Calculated properties

Na₃GaTe₄ (I4̄2m); PET-OMat-S (machine-learned potential) (remark: doubtful: it relaxed to a cell whose proportions differ from the given one's by over 8%; without LO-TO splitting); highest optical phonon frequency at Γ 202 cm-1
PdSn₄ (Ccce); PBEsol; enthalpy of formation -0.30 eV/atom [observed: formation enthalpy -135 kJ/mol]